Simulation summary

WC-type MoN in P-6m2 by PBEsol → average volume per atom 9.9 Å3/atom [experiment: MoN (P63mc): volume = 10.01 Å³/atom (diffraction)]
Al3B5P8 in P3m1 by PBE+D3(BJ) → mass density 2.579 g/cc, average distance from each atom to its closest neighbor 2.039 Å, unit-cell edge length a 3.246 Å, cell parameter along the c axis 27.02 Å, avg. 1NN shell distance (P site) 2.114 Å
PtCoOSe in R3m, +1.5% uniaxial strain along [1-100] by optB88-vdW (remark: doubtful) → density of states within about 0.2 eV of the Fermi energy 0.437 states/eV per atom
TlGaBiI in P63mc by PBEsol (remark: doubtful) → density of states within about 0.2 eV of the Fermi energy 0.159 states/eV per atom
TaPtS4, sheet, +1.5% biaxial strain in its plane by PBE → lowest optical-branch frequency at the BZ center (negative for an imaginary mode) -82.06 1/cm
Ag2H in P-3m1 by PBEsol (remark: without LO-TO splitting) → highest-frequency Γ mode without LO–TO splitting 453 1/cm
MoWS2Se2 in P-6m2, -1% (0001) biaxial strain by PBE+D3(BJ) → total energy per atom referenced to zero strain 3.226 meV atom⁻¹, average in-plane stress (σ_xx + σ_yy)/2 (tensile > 0) -2.704 GPa
Ir4SiGe3 in Pm by r2SCAN → average Ir-site bond length (10 nearest neighbors) 2.708 Å
ZnMgO2 in R-3m, uniaxial strain ∥ [0001]: -3%, transverse dimensions constant by PBEsol → ε(0) 14.2
CdTeMoO6, sheet by r2SCAN+rVV10 → valence band maximum below the vacuum level 8.34 eV
CuSr2O3 in Immm, -0.75% uniaxial strain parallel to [010] by PBEsol+U → density of states within about 0.2 eV of the Fermi energy 0.120 states/eV per atom
rhombohedral GeTe by HSE06 → calculated band gap 0.83 eV [experiment: optical gap = 0.8 eV (crystalline, approximate absorption edge, probably Burstein-shifted above the true gap)]
TiZrBa2O6 in I4/mmm, using the Sr2ZrTiO6 cell parameters by HSE06 → calculated lowest direct bandgap 4.044 eV
TiSSe, freestanding sheet, using the ZrSSe cell parameters by HSE06 → calculated lowest direct bandgap 1.181 eV
Mg2TiCrO6 in P4/mmm by PBE → mass density 3.756 g/cc, average distance from each atom to its closest neighbor 2.032 Å, unit-cell edge length a 3.774 Å, cell parameter along the c axis 7.587 Å, average Mg-site bond length (12 nearest neighbors) 2.674 Å
Mn5FeSn2 in Amm2, +2% uniaxial strain along [010], other dimensions held by PET-OMat-S (machine-learned potential) → total energy per atom referenced to zero strain 4.177 meV atom⁻¹, tension-positive uniaxial stress 4.723 GPa
AlGaIn4Sb6 in Cm by PBEsol+D3 (remark: doubtful: it includes the strain energy of another functional's geometry) → ΔE_f -0.08 eV atom⁻¹
rutile GeO2 by PBEsol (remark: without LO-TO splitting) → highest-frequency Γ mode without LO–TO splitting 817 1/cm [experiment: highest zone-centre phonon = 873 cm⁻¹ (rutile-type, 300 K, micro-Raman spectroscopy)]
Pt3Se4Te2 in P3m1, +2% (0001) biaxial strain by rev-vdW-DF2 → average volume per atom 22.2 Å3/atom
ZrO2 in P42/nmc, +4.5% shear strain between [001] and [100] by GW (G₀W₀@PBE) → calculated lowest direct bandgap 5.610 eV [experiment: ZrO2 (tetragonal, P42/nmc): smallest direct gap = 5.87 eV (film, nanostructure, 5 nm layers in Al2O3 nanolaminate, Al2O3 absorption subtracted, optical transmission and reflection)]
Ga2SbCl in P-6m2 by r2SCAN (remark: doubtful: it includes the strain energy of another functional's geometry) → ΔE_f -0.23 eV atom⁻¹
ZnCl2 in R-3m by GW (G₀W₀@PBEsol) → calculated lowest direct bandgap 6.314 eV
BaPt5 in P6/mmm, -0.75% biaxial strain in the (0001) plane by PBE → average volume per atom 19.6 Å3/atom
Ga4PAsSb2 in I-4 by LDA (remark: without LO-TO splitting) → highest-frequency Γ mode without LO–TO splitting 348 1/cm